Calculated properties

At the DFT (PBE) level, delta′-NbN(10-10) (5.2 Å thin film) shows a work function φ of 3.55 eV. When NbN (phase not stated) is measured, the work function is 3.92 eV.
At the MACE-MPA-0 (machine-learned potential) level, GaSc2AlO6 (R3) shows a Debye temperature from elastic constants of 670.4 K.
According to DFT (PBE), a neutral oxygen interstitial defect (O_{i}) in SnSi4 (No. 8) (30 atoms per supercell) has a maximum host-atom displacement Δr_max of 0.407 Å.
At the DFT-LDA level, indium replacing silicon (In_{Si}) in Mg2GeSiO6 (No. 146) (1 out of 4) shows a total spin moment m_s of the cell of 0.983 μ_B and a largest on-site spin moment of 0.074 μ_B.
At the r2SCAN meta-GGA level, a (110) film of VCoSi (about 12 Å thick (on the ordered crystal's own axes), with Ti for the outermost Si) shows a total magnetic moment per atom of 0.13 μ_B/atom.
According to DFT (PBEsol), zinc-blende HgSe(110) (15.5 Å thin film) has a CBM depth below vacuum of 5.23 eV.
According to PBE+D3(BJ), a sheet of rhombohedral Sb2Se3 (R-3m) (3 layers) has an ionization potential (IP) of 5.07 eV. In experiments on Sb2Se3 (orthorhombic, Pbnm setting, Pnma), the ionisation energy is 5.13 eV ((100) face, XPS valence band edge and secondary electron cut-off).
According to AM05, selenium replacing bromine (Se_{Br}) in Ti2PBr (No. 187) (with 25% selenium and +2% equibiaxial strain parallel to (0001) in the ordered crystal's frame) has an electronic DOS in a window of about ±0.4 eV centered on the Fermi energy of 0.834 states/eV per atom.
According to SCAN, a neutral boron vacancy (V_{B}) in MgB2TiO6 (No. 148) (40 atoms per supercell) has a total spin moment m_s of the cell of 3 μ_B and a largest on-site spin moment of 0.607 μ_B.
At the DFT (PBE) level, Rb2NaCoF6 (Fm-3m) shows a total magnetic moment per atom of 0.40 μ_B/atom.
According to DFT-LDA, Si5CGe4 (R3m) has an electronic DOS in a window of about ±0.2 eV centered on the Fermi energy of 0.079 states/eV per atom.
At the DFT (PBEsol) level, Cu3Ni2 (No. 139) shows a formation energy from the elements of 0.02 eV atom⁻¹.
At the PBE+D3(BJ) level, a neutral selenium vacancy (V_{Se}) in a sheet of Al2TeSe (36 atoms per supercell, pure elements as reference) (remark: doubtful: it includes the strain energy of another functional's geometry) shows an energy of formation of 3.69 eV.
According to DFT (PBEsol), Pd4Sb4TeSe3 (R3) has a cell volume per atom of 21.6 Å3/atom.
At the PBE+D3(BJ) level, an atomically thin sheet of ZrHfSe6 (No. 6) (1L) (remark: doubtful) shows a CBM depth below vacuum of 4.95 eV.
At the PET-MAD-S 1.6 (machine-learned potential) level, SnPb2SiGe4 (Amm2) shows a formation energy from the elements of 0.17 eV atom⁻¹.